FeCoPtNi (space group P4/mmm) by PET-OMat-S (machine-learned potential) -> C44 132.5 GPa, isotropic Poisson ratio (VRH) 0.291, polycrystalline P-wave velocity 5.015 km/s, speed of sound (shear waves, polycrystal) 2.723 km/s, Debye temperature (elastic) 390.9 K
Hf2GeSiS2 (space group P-4m2) by PET-OMat-S (machine-learned potential) -> C44 77.74 GPa, maximum zone-centre vibrational frequency of the computational cell 316.1 cm-1
Mn2Al2SiGe (space group P4/nmm), 2 + 2 superlattice by SevenNet-0 (machine-learned potential) -> C44 8.47 GPa, isotropic Poisson ratio (VRH) 0.413
ordered HfGe0.5Si0.5O4 (space group I-4) by MACE-MPA-0 (machine-learned potential) -> C44 76.56 GPa, isotropic Poisson ratio (VRH) 0.311, polycrystalline P-wave velocity 6.669 km/s, speed of sound (shear waves, polycrystal) 3.494 km/s, Debye temperature (elastic) 535.5 K
Ni2GeAl (space group P4/mmm) by MACE-MPA-0 (machine-learned potential) (remark: doubtful: it relaxed to a cell whose proportions differ from the given one's by over 8%) -> C44 52.44 GPa, maximum zone-centre vibrational frequency of the computational cell 291.7 cm-1
ordered Hg0.5Zn0.5S (space group P6_3mc) by PET-OMat-S (machine-learned potential) -> C44 22.95 GPa
ordered In0.5Al0.5P0.5Sb0.5 (space group P3m1) by MACE-MPA-0 (machine-learned potential) -> C44 22.33 GPa, maximum zone-centre vibrational frequency of the computational cell 397.9 cm-1, isotropic Poisson ratio (VRH) 0.310, empirically estimated Vickers hardness 3.833 GPa, polycrystalline P-wave velocity 4.607 km/s, speed of sound (shear waves, polycrystal) 2.416 km/s
ordered Sn0.5Ge0.5S1.5Se0.5 (space group P3m1), superlattice period 1 + 1 by PET-MAD-S 1.6+D3(BJ) (machine-learned potential) -> C44 9.36 GPa, maximum zone-centre vibrational frequency of the computational cell 382.2 cm-1
Ru4Zn2SnGe (space group P4/mmm), 1 + 1 superlattice by PET-OMat-S (machine-learned potential) -> C44 76.75 GPa, isotropic Poisson ratio (VRH) 0.321, polycrystalline P-wave velocity 5.157 km/s, speed of sound (shear waves, polycrystal) 2.647 km/s, Debye temperature (elastic) 361.1 K
ordered ZnSe0.5Te0.5 (space group P3m1) by Stillinger-Weber (force field) -> C44 28.31 GPa, maximum zone-centre vibrational frequency of the computational cell 314.3 cm-1, isotropic Poisson ratio (VRH) 0.316, polycrystalline P-wave velocity 4.722 km/s, speed of sound (shear waves, polycrystal) 2.448 km/s, Debye temperature (elastic) 276.6 K
BaAgBi (space group P6_3/mmc) by r²SCAN -> C44 22.12 GPa, isotropic Poisson ratio (VRH) 0.237, polycrystalline P-wave velocity 3.090 km/s, speed of sound (shear waves, polycrystal) 1.813 km/s, Debye temperature (elastic) 185.8 K [measured: Debye temperature 173 K (single crystal, calorimetric, low-temperature Cp/T fit with T^3 and T^5 terms)]
LiTaNCl (space group P-6m2) by PET-MAD-S 1.6 (machine-learned potential) -> C44 10.68 GPa, maximum zone-centre vibrational frequency of the computational cell 627.4 cm-1
Y3SiGeF (space group P-4m2), 2 + 2 superlattice by PET-MAD-S 1.6 (machine-learned potential) -> C44 13.77 GPa
GeSSe (space group P3m1) by PBE+D3(BJ) -> C44 10.93 GPa, maximum zone-centre vibrational frequency of the computational cell 346.9 cm-1, isotropic Poisson ratio (VRH) 0.266
Rb2NaAuO (space group P4/mmm) by SevenNet-l3i5 (machine-learned potential) -> C44 11.79 GPa, maximum zone-centre vibrational frequency of the computational cell 367.7 cm-1, isotropic Poisson ratio (VRH) 0.226, polycrystalline P-wave velocity 2.698 km/s, speed of sound (shear waves, polycrystal) 1.605 km/s, Debye temperature (elastic) 170.4 K
CuTaO3 (space group R-3c) by GGA-PBEsol -> C44 66.84 GPa, maximum zone-centre vibrational frequency of the computational cell 827.5 cm-1, isotropic Poisson ratio (VRH) 0.392, polycrystalline P-wave velocity 5.910 km/s, speed of sound (shear waves, polycrystal) 2.492 km/s, Debye temperature (elastic) 378.2 K
LaPt2AlSi (space group P4/nmm) by MACE-MPA-0 (machine-learned potential) -> C44 42.59 GPa, maximum zone-centre vibrational frequency of the computational cell 291.1 cm-1
2H-WSe2 (space group P6_3/mmc) by GFN1-xTB (tight binding) -> C44 17.50 GPa, isotropic Poisson ratio (VRH) 0.207 [measured: WSe2 (2H, P63/mmc): C44 18.6 GPa (few layers, 300 K, Raman spectroscopy with linear chain analysis)]
TaVC2 (space group P-6m2) by SevenNet-l3i5 (machine-learned potential) -> C44 59.63 GPa, maximum zone-centre vibrational frequency of the computational cell 687.3 cm-1
ordered Ta0.5Nb0.5C (space group P-6m2) by MACE-MPA-0 (machine-learned potential) -> C44 42.42 GPa, maximum zone-centre vibrational frequency of the computational cell 559.5 cm-1, isotropic Poisson ratio (VRH) 0.376, polycrystalline P-wave velocity 6.334 km/s, speed of sound (shear waves, polycrystal) 2.825 km/s, Debye temperature (elastic) 417.9 K
ZnHg2STe2 (space group P3m1) by PET-MAD-S 1.6 (machine-learned potential) -> C44 14.87 GPa, maximum zone-centre vibrational frequency of the computational cell 260.0 cm-1
Mn2CuCoSnGe (space group P-6m2), superlattice period 1 + 1 by PET-OMat-S (machine-learned potential) -> C44 21.90 GPa, maximum zone-centre vibrational frequency of the computational cell 262.7 cm-1, isotropic Poisson ratio (VRH) 0.354, polycrystalline P-wave velocity 4.276 km/s, speed of sound (shear waves, polycrystal) 2.035 km/s, Debye temperature (elastic) 281.7 K
MgZnCd2O4 (space group P4/mmm), 1 + 1 superlattice by SevenNet-0 (machine-learned potential) -> C44 57.54 GPa, isotropic Poisson ratio (VRH) 0.354, polycrystalline P-wave velocity 5.784 km/s, speed of sound (shear waves, polycrystal) 2.750 km/s, Debye temperature (elastic) 401.7 K
VCoCuAl (space group P4mm) by PET-OMat-S (machine-learned potential) -> C44 123.2 GPa, maximum zone-centre vibrational frequency of the computational cell 319.9 cm-1, isotropic Poisson ratio (VRH) 0.314, polycrystalline P-wave velocity 5.982 km/s, speed of sound (shear waves, polycrystal) 3.114 km/s, Debye temperature (elastic) 448.5 K
Ni4GaGeAl2 (space group P4/mmm), superlattice period 1 + 1 by MACE-MPA-0 (machine-learned potential) (remark: doubtful: it relaxed to a cell whose proportions differ from the given one's by over 8%) -> C44 74.83 GPa
ZrMoN2 (space group P-6m2) by PET-MAD-S 1.6 (machine-learned potential) -> C44 145.2 GPa, maximum zone-centre vibrational frequency of the computational cell 591.6 cm-1, isotropic Poisson ratio (VRH) 0.218, polycrystalline P-wave velocity 7.197 km/s, speed of sound (shear waves, polycrystal) 4.321 km/s, Debye temperature (elastic) 637.7 K
ordered Al0.5In0.5BN2 (space group P3m1), superlattice period 1 + 1 by MACE-MPA-0 (machine-learned potential) -> C44 81.07 GPa
NbTiN2 (space group P-3m1) by MACE-MPA-0 (machine-learned potential) -> C44 125.7 GPa, maximum zone-centre vibrational frequency of the computational cell 518.8 cm-1, isotropic Poisson ratio (VRH) 0.294, polycrystalline P-wave velocity 8.980 km/s, speed of sound (shear waves, polycrystal) 4.853 km/s, Debye temperature (elastic) 738.9 K
GeSi2 (space group I4_1/amd) by GFN1-xTB (tight binding) -> C44 49.98 GPa, isotropic Poisson ratio (VRH) 0.277, empirically estimated Vickers hardness 6.200 GPa, polycrystalline P-wave velocity 6.523 km/s, speed of sound (shear waves, polycrystal) 3.624 km/s, Debye temperature (elastic) 423.8 K
HfTiCN (space group P3m1) by PET-OMat-S (machine-learned potential) -> C44 92.54 GPa, maximum zone-centre vibrational frequency of the computational cell 708.2 cm-1, isotropic Poisson ratio (VRH) 0.273, polycrystalline P-wave velocity 6.596 km/s, speed of sound (shear waves, polycrystal) 3.687 km/s, Debye temperature (elastic) 547.9 K [measured: HfTiCN (alloy, Fm-3m): Poisson's ratio 0.21 (sound velocity)]
Cd2PCl (space group P3m1) by PET-MAD-S 1.6 (machine-learned potential) -> C44 3.44 GPa, maximum zone-centre vibrational frequency of the computational cell 311.0 cm-1
ordered W0.5Mo0.5N (space group P6_3/mmc) by MACE-MPA-0 (machine-learned potential) -> C44 198.7 GPa, isotropic Poisson ratio (VRH) 0.292, polycrystalline P-wave velocity 7.534 km/s, speed of sound (shear waves, polycrystal) 4.086 km/s, Debye temperature (elastic) 631.5 K